Calculated properties

When C3H5N5 (P21/c) (under 2 GPa pressure) is calculated with HSE06+D3(BJ), the volume is 8 Å³ per atom. Experimentally, C3H5N5 (P21/c) at ambient pressure has a volume of 9.01 Å³/atom (298 K, diffraction).
When C5H11NO2 (P21/c) is calculated with DFT-LDA, the calculated smallest direct gap is 5.859 eV.
When CdI2-type HfSe2 (+3% [0001] uniaxial strain) is calculated with DFT-LDA, the volume is 24 Å³ per atom.
When Cu4In3Sn2Sb (P3m1) is calculated with DFT-LDA (remark: doubtful: it includes the strain energy of another functional's geometry), the energy of formation is 0.1 eV per atom.
We ran DFT (PBEsol) on Ga2STe2 (Imm2) and found that its hole mass (harmonic mean over directions) is 0.357 m_e.
When Sr2FeTaO6 (P4/mmm) (+3% biaxial strain in the (001) plane) is calculated with N12-SX, the net moment is 0.5 μB per atom.
When AgZnVO4 (I-4) is calculated with CHGNet 0.3.0 (machine-learned potential), the lowest optical phonon at the zone centre (negative if imaginary) is 43.62 cm⁻¹.
When CS2 (Cmce) (+4.5% (010) biaxial strain, out-of-plane dimension fixed) is calculated with HSE06+D3, the mean distance to the nearest neighbour is 1.543 Å, the shortest distance from C to its first shell of neighbours is 1.543 Å and the longest distance from C to its first shell of neighbours is 1.543 Å.
We ran PBE+U on Eu3Fe2C6 (P63/m) and found that its energy of formation is 0.0 eV per atom.
When MgZnSSe (Pm) (+0.8% biaxial strain in the (001) plane) is calculated with DFT-LDA, the volume is 22 Å³ per atom.
When ordered Hf0.5Ti0.5N (Pmmn) is calculated with MS2, the density of states within about 0.2 eV of the Fermi level is 0.353 states/eV per atom.
When ScTi2As (Cmcm) is calculated with r²SCAN+D3(BJ), the energy of formation is -0.8 eV per atom.
When MgZn5O6 (C222) (+0.8% biaxial strain in the (010) plane) is calculated with r2SCAN meta-GGA, the lattice constant a is 4.593 Å, the lattice constant b is 13.50 Å, the lattice constant c is 4.605 Å, the density is 5.203 g/cm³, the mean distance to the nearest neighbour is 1.972 Å and the shortest distance from O to its first shell of neighbours is 1.962 Å.
We ran rev-vdW-DF2 on GeBiSbSe4 (Pm) (Pm order with 56% unlike pairs) and found that its calculated band gap is 0.3 eV.
We ran r²SCAN+SOC on Ir4Pt6Ni2CuAu3 (P1) (under 1.5 GPa pressure) and found that its density of states within about 0.4 eV of the Fermi level is 1.032 states/eV per atom.
When W2TiS5Te (Cm) (-1% (001) biaxial strain) is calculated with r²SCAN+D3(BJ), the energy relative to the unstrained cell is 1.640 meV/atom and the mean in-plane stress, positive in tension is -1.234 GPa.
We ran DFT (PBEsol) on Fe2Pt2Ni3 (Cmmm) (-0.5% uniaxial strain along [100]) and found that its longest distance from Pt to its first shell of neighbours is 2.777 Å and its mean transverse strain is 0.167 %.
We ran r2SCAN meta-GGA on Mg2AgGaTe3Se (P1) and found that its volume is 30 Å³ per atom.
We ran DFT-LDA on V4ZnAlC2 (P-6m2) (+3% [1-100] uniaxial strain) and found that its density of states within about 0.2 eV of the Fermi level is 0.574 states/eV per atom.
We ran r²SCAN0 on GaB4As3PSb (P1) (under 12 GPa pressure) and found that its calculated band gap is 2.2 eV.
We ran DFT-LDA on CaMgZn2Se4 (Imm2) (remark: doubtful: it includes the strain energy of another functional's geometry) and found that its energy of formation is -1.0 eV per atom.
We ran HSEsol on SrCF (C2/m) (-1.5% (001) biaxial strain) and found that its mean electron mass is 0.82 electron masses.
When Ba3NaMg4 (P4/mmm) (at the lattice parameters of Ba3SrMg4) is calculated with r2SCAN meta-GGA, the mean distance to the nearest neighbour is 3.645 Å and the mean distance from the Na site to its 8 nearest neighbours is 3.500 Å.
We ran WC on Ir2NiRhAl2 (P4mm) (at 5 GPa) and found that its calculated band gap is 0.0 eV.
When LiLuPdGe (F-43m) is calculated with MACE-MPA-0 (machine-learned potential), the shear modulus (Hill average) is 38.83 GPa, the Young's modulus (Hill average) is 103.3 GPa, the elastic constant C11 is 129.7 GPa, the elastic constant C12 is 87.43 GPa, the elastic constant C44 is 58.27 GPa and the Poisson's ratio (Hill average) is 0.330.
When BaSrMgH6 (P3m1) is calculated with HSE06 hybrid DFT, the elastic constant C33 is 79.42 GPa, the elastic constant C44 is 34.53 GPa, the Poisson's ratio (Hill average) is 0.180, the longitudinal speed of sound in a polycrystal is 4.953 km/s, the transverse speed of sound in a polycrystal is 3.094 km/s and the elastic Debye temperature is 430.8 K.
We ran r2SCAN meta-GGA on KAgCdS2 (P2/c) and found that its energy of formation is -0.8 eV per atom.
When Ga4AlSb5 (Cm) is calculated with PET-MAD-S 1.6 (machine-learned potential), the bulk modulus is 49 GPa.
We ran MACE-MPA-0+D3(BJ) (machine-learned potential) on ordered BaPdSe0.5S1.5 (P-1) and found that its transverse speed of sound in a polycrystal is 1.784 km/s and its elastic Debye temperature is 202.8 K.
We ran r2SCAN meta-GGA on ordered Hf1.5Zr0.5InC (P-3m1) (P-3m1 atomic arrangement with 0% mixed pairs) and found that its volume is 18 Å³ per atom.
We ran MACE-MPA-0 (machine-learned potential) on Ca7Sb3O2 (I4/mmm) and found that its bulk modulus is 39 GPa.
When Pb2Ga2O5 (Immm) is calculated with r2SCAN meta-GGA, the density is 5.430 g/cm³, the mean distance to the nearest neighbour is 1.924 Å, the lattice constant a is 4.014 Å, the lattice constant b is 6.109 Å, the lattice constant c is 15.81 Å and the mean distance from the Ga site to its 3 nearest neighbours is 1.772 Å.